Computed values

| Formula | Symmetry | System | Functional | Remark | Result | experimental value |
|---|---|---|---|---|---|---|
| Sn3C2Ge | P63mc | -1.5% biaxial strain in the (0001) plane | revTPSS | - | near-Fermi-level density of states (DOS, window half-width ≈ 0.4 eV) 0.283 states/eV per atom; energy difference ΔE with respect to the unstrained lattice 4.285 meV/atom; average of the two in-plane principal stresses (tension taken as positive) -1.534 GPa | - |
| Ti9Nb | P-6m2 | at 20 GPa | DFT (r2SCAN) | - | volume per atom 15.3 Å³ per atom | - |
| WReO6 | P4/mmm | started as P4/mmm | DFT-PBE | - | near-Fermi-level density of states (DOS, window half-width ≈ 0.4 eV) 0.167 states/eV per atom | - |
| rock-salt ZrO | Fm-3m | - | DFT-PBEsol | - | crystal density 7.604 g/cc; mean nearest-neighbour distance 2.271 Å; a-axis lattice constant 4.541 Å; average O-site bond length (6 nearest neighbors) 2.271 Å | a = 4.62 Å (diffraction) |
| Al1 Br12 Cs4 Nb1 | R-3m | - | DFT-PBE | doubtful: the gap is so narrow that the bands may be inverted | hole eff. mass (directional harmonic avg.) 2.508 m0 | - |
| C1 Ge1 Si2 | P3m1 | - | DFT (LDA) | - | DOS at E_F 0.263 states/eV per atom; average Fermi velocity 5.230 10⁵ m/s | - |
| N2 Ta1 W1 | Imm2 | (001) biaxial strain, ε = +0.5% | DFT-PBE | - | calculated band gap E_g 0.00 eV | - |
| CaTiO3 | P4mm | - | HSEsol | - | calculated band gap E_g 3.92 eV | CaTiO3 (Pnma): band gap 3.4 eV (n-type) |
| antifluorite Mg2Ge | Fm-3m | - | PW91 | without LO-TO splitting | maximum zone-center phonon frequency (no LO-TO splitting) 249 cm-1 | - |
| Ru1 Si2 | Fm-3m | same cell size and shape as CoSi2 | DFT-PBE | - | near-Fermi-level density of states (DOS, window half-width ≈ 0.2 eV) 0.597 states/eV per atom; average Fermi velocity 6.549 10⁵ m/s | - |
| O4 Si1 Ti3 | Imm2 | - | GFN1-xTB (tight binding) | - | lowest zone-center optical phonon frequency (negative if imaginary) -141.7 cm-1 | - |
| Nb2 O9 Pb4 | P-3m1 | - | DFT-PBE | - | hole eff. mass (directional harmonic avg.) 1.535 m0 | - |
| ordered W0.75Mo0.25O3 | R-3 | - | DFT-PBE | - | C33 261.6 GPa; C44 181.8 GPa; Poisson's ratio ν_H in the Hill approximation 0.227; aggregate compressional wave velocity V_P 7.247 km s⁻¹; aggregate shear-wave velocity V_S 4.305 km s⁻¹; Debye temperature from elastic constants 588.1 K | - |
| Ba1 Hf1 O6 Pb1 Zr1 | Pmmm | -2% [010] uniaxial strain | rSCAN | doubtful | hole eff. mass (directional harmonic avg.) 1.528 m0 | - |
| InGaAl2Sb4 | P-4m2 | - | PET-OMat-S (machine-learned potential) | - | bulk elastic modulus 43 GPa | - |
| ordered Sn0.25Si0.25Ge0.5 | R3m | (0001) biaxial strain, ε = -1% | GFN1-xTB (tight binding) | - | energy difference ΔE with respect to the unstrained lattice 2.057 meV/atom; average of the two in-plane principal stresses (tension taken as positive) -1.219 GPa | - |
| Ge1 O2 | P6322 | - | DFT-PBE | - | m_e* 0.46 m0 | - |
| TaW4N5 | R-3m | at 8 GPa | DFT (LDA) | - | near-Fermi-level density of states (DOS, window half-width ≈ 0.2 eV) 0.644 states/eV per atom | - |
| As1 Br1 Zn2 | R3m | - | vdW-DF | - | volume per atom 28.7 Å³ per atom | - |
| Ga1 N6 Sc5 | P-6m2 | - | DFT-PBEsol | - | crystal density 4.076 g/cc; mean nearest-neighbour distance 2.111 Å; a-axis lattice constant 3.657 Å; c-axis length 13.32 Å; average Sc-site bond length (4 nearest neighbors) 2.134 Å | - |
| SnSiO4 | Cmmm | - | PET-OMat-S (machine-learned potential) | - | volume per atom 10.2 Å³ per atom | - |
| Ba1 Ca1 Nb2 O6 | P4/mmm | (110) biaxial strain, ε = +0.75% | DFT-PBEsol | - | out-of-plane strain normal to (110) -0.704 % | - |
| GeSi2N4 | Pm | +3.38% shear strain between [001] and [010] | DFT-PBEsol | - | energy difference ΔE with respect to the unstrained lattice 3.327 meV/atom; shear stress τ 2.839 GPa | - |
| rock-salt LaAs | - | - | BLYP | - | volume per atom 31.3 Å³ per atom | volume 28.72 Å³/atom (diffraction) |